- AlB2-type WB2 (space group P6/mmm): PBEsol average volume per atom 8.7 Å3/atom; vs measured: volume 8.03 Å³/atom (diffraction)
- S$_{5}$SiW (space group #107): PET-OMAD-S (machine-learned potential) average volume per atom 28.8 Å3/atom
- Ga3PAs2 (space group Imm2), -1.5% uniaxial strain along [001]: PBE average volume per atom 22.6 Å3/atom
- AgCuIn$_{2}$ (space group #187): PET-OMat-S (machine-learned potential) average volume per atom 19.8 Å3/atom